Simulation summary

Q: What does r²SCAN give for CuPS$_{3}$ (space group C2/m)?
A: The volume is 21.3 Å³/atom.

Q: What does LDA give for Sr$_{2}$Ni$_{3}$ (space group Cmce)?
A: The volume is 18.5 Å³/atom.

Q: What does PBEsol give for Sr$_{5}$CaZn$_{6}$ (space group Cmmm)?
A: The volume is 27.2 Å³/atom.

Task: estimate the BEEF-vdW result for YIr$_{3}$B$_{2}$ (space group P6/mmm).
Answer: volume 13.6 Å³/atom
When YIr3B2 (C2/m) is measured, the volume is 13.18 Å³/atom (diffraction).

Q: What does SevenNet-l3i5 (machine-learned potential) give for Ba$_{5}$Bi$_{2}$O$_{2}$ (space group C2/m)?
A: The volume is 35.9 Å³/atom.

Q: What does r²SCAN give for CuAl2AsSe2 (space group I-4m2)?
A: The volume is 22.0 Å³/atom.

Q: What does HSE06 give for AlBP$_{2}$ (space group Pmn2$_{1}$)?
A: The volume is 15.6 Å³/atom.

Task: estimate the PET-MAD-S 1.6+D3(BJ) (machine-learned potential) result for Be$_{2}$HgZn$_{3}$S$_{6}$ (space group C2).
Answer: volume 18.2 Å³/atom